Simulation summary

With DFT-HSE06, we obtain for tetragonal Cs2SrCl4 (I4/mmm, #139) a calculated smallest direct gap of 6.23 eV.
Calculations on α-Y2Si2O7 (P-1) with DFT-HSE06 yield a calculated smallest direct gap of 6.68 eV and a calculated band gap with SOC of 6.54 eV.
With DFT-r2SCAN, we obtain for triclinic Ra16Ga16O39(O2) (P1, #1) (no spin) a calculated smallest direct gap of 3.24 eV.
When BaZrN2 (P4/nmm) is measured, the smallest direct gap is 1.99 eV (298 K, diffuse reflectance) and the band gap is 1.97 eV (polycrystal, optical absorption edge). Calculations on tetragonal BaZrN2 (P4/nmm, #129) with DFT-HSE06 yield a calculated smallest direct gap of 2.07 eV and a calculated band gap with SOC of 2.01 eV.